{"formula": "cubic HfNi2Ga", "sg": "Fm-3m", "xc": "PBEsol", "remark": "without LO-TO splitting", "highest zone-center phonon frequency [cm-1]": 197}
{"formula": "antifluorite Na2S", "sg": "Fm-3m", "case": "biaxial ε∥ = -1%, (001) plane", "xc": "PBEsol", "volume [Å³/atom]": 22.5, "experiment": "unstrained Na2S (Fm-3m): volume = 23.39 Å³/atom (diffraction)"}
{"formula": "B4 MgSe", "case": "biaxial ε∥ = -2%, (0001) plane", "xc": "PET-OMat-S+D3(BJ) (machine-learned potential)", "mean lattice thermal conductivity at 300 K [W/(m K)]": 13.79, "lattice thermal conductivity across the c axis at 300 K [W/(m K)]": 12.86, "lattice thermal conductivity along the c axis at 300 K [W/(m K)]": 15.66, "mean lattice thermal conductivity at 300 K with a single isotope of each element [W/(m K)]": 14.61}
{"formula": "cubic CaPb3Se4", "sg": "Pm-3m", "xc": "PET-OMAD-S (machine-learned potential)", "bulk modulus [GPa]": 48}
{"formula": "tetragonal Be2TeSe", "sg": "P-4m2", "xc": "GFN1-xTB (tight binding)", "highest zone-centre vibration of the computed cell [cm⁻¹]": 688.2, "energy of mixing from BeTe and BeSe in the F-43m structure [meV/atom]": 44.95}
{"formula": "tetragonal LaAuSb2", "sg": "P4/nmm", "xc": "PET-OMAD-S (machine-learned potential)", "shear modulus (Hill average) [GPa]": 29.98, "Young's modulus (Hill average) [GPa]": 78.50, "elastic constant C11 [GPa]": 112.1, "elastic constant C12 [GPa]": 52.02, "elastic constant C13 [GPa]": 48.81, "elastic constant C33 [GPa]": 95.91}
{"formula": "L12 Ni3Ge", "case": "at 4 gigapascals", "xc": "PBEsol", "mean Fermi velocity [10⁵ m/s]": 1.666, "Drude plasma energy (mean over directions) [eV]": 1.809, "resistivity times mean free path, ρλ (mean over directions) [10⁻¹⁶ Ω m²]": 25.00}
{"formula": "trigonal Zn2SSe", "sg": "P3m1", "case": "biaxial ε∥ = -0.5%, (0001) plane", "xc": "Stillinger-Weber (force field)", "energy relative to the unstrained cell [meV/atom]": 0.449, "mean in-plane stress, positive in tension [GPa]": -0.665}